ordered Hg0.8Cd0.2Se0.4Te0.6 in Imm2, #44
functional: r2SCAN
remark: without LO-TO splitting
top zone-centre optical mode: 169 cm-1

BeCdO2 in I-42d, #122
functional: PBEsol
remark: without LO-TO splitting
top zone-centre optical mode: 694 cm-1

La2Mn2O3Te2 in I4/mmm, #139, (100)-plane biaxial strain: -2.4%, cell clamped out of plane
functional: r2SCAN
remark: without LO-TO splitting
top zone-centre optical mode: 449 cm-1

SrNiSnN in P4/nmm, #129
functional: PBEsol
remark: without LO-TO splitting
top zone-centre optical mode: 638 cm-1

ordered Hf0.5Ti0.5Ru in Fm-3m, #225, +2.4% (001) biaxial strain
functional: PBEsol
remark: without LO-TO splitting
top zone-centre optical mode: 242 cm-1

beta-GaS in P63/mmc, #194
functional: HSE06+D3
remark: without LO-TO splitting
top zone-centre optical mode: 370 cm-1
lab value: highest zone-centre phonon 360.7 cm⁻¹ (β, 298 K, A1g mode, Raman)

Sr2RuGa in R3m, #160, under 4.5 GPa pressure
functional: rev-vdW-DF2
remark: without LO-TO splitting
top zone-centre optical mode: 256 cm-1

wurtzite BeO in P63mc
functional: PBEsol
remark: without LO-TO splitting
top zone-centre optical mode: 871 cm-1
lab value: highest zone-centre phonon 1097 cm⁻¹ (bromellite, Raman)

MgAl2O4 spinel, -3% (110) biaxial strain
functional: r2SCAN
remark: without LO-TO splitting
top zone-centre optical mode: 813 cm-1
lab value: unstrained MgAl2O4 (cubic spinel, Fd-3m): highest zone-centre phonon 768 cm⁻¹ (single crystal, confocal Raman)

NbB4 in P63/mmc
functional: r2SCAN
remark: without LO-TO splitting
top zone-centre optical mode: 931 cm-1

In3BP4 in P-4m2, #115
functional: PBEsol
remark: without LO-TO splitting
top zone-centre optical mode: 580 cm-1

Mn2SiMoC4 in P3m1, #156
functional: r2SCAN
remark: without LO-TO splitting
top zone-centre optical mode: 758 cm-1

RbAg3Te2 in P-3m1, -0.8% biaxial strain in the (0001) plane
functional: PBEsol
remark: without LO-TO splitting
top zone-centre optical mode: 232 cm-1

NaNCO in Cmcm, #63
functional: PBEsol
remark: without LO-TO splitting
top zone-centre optical mode: 2160 cm-1

SrHgIn2Ge in I4mm, #107
functional: PBEsol
remark: without LO-TO splitting
top zone-centre optical mode: 190 cm-1

MgSc2SnN4 in I-42m, #121
functional: r2SCAN
remark: without LO-TO splitting
top zone-centre optical mode: 641 cm-1

KCuO in I4/mmm, -3% biaxial strain in the (001) plane
functional: PBEsol
remark: without LO-TO splitting
top zone-centre optical mode: 634 cm-1

In2Ga4AlP7 in Imm2, #44
functional: PET-MAD-S 1.6 (machine-learned potential)
remark: without LO-TO splitting
top zone-centre optical mode: 447 cm-1

ZrV2O4 in Imma, #74
functional: r2SCAN
remark: without LO-TO splitting
top zone-centre optical mode: 668 cm-1

In2Al2NSb3 in R3m
functional: MACE-MPA-0 (machine-learned potential)
remark: without LO-TO splitting
top zone-centre optical mode: 678 cm-1

CoGaGe in F-43m, #216
functional: PBEsol
remark: without LO-TO splitting
top zone-centre optical mode: 227 cm-1

Ca6Te2Se3 in C2/m, #12
functional: r2SCAN
remark: without LO-TO splitting
top zone-centre optical mode: 236 cm-1

Ta2NbN3 in P-62c, #190
functional: PET-OMat-S (machine-learned potential)
remark: without LO-TO splitting
top zone-centre optical mode: 664 cm-1

MgZn5Se4Te2 in P31m
functional: PET-OMat-S+D3(BJ) (machine-learned potential)
remark: without LO-TO splitting
top zone-centre optical mode: 278 cm-1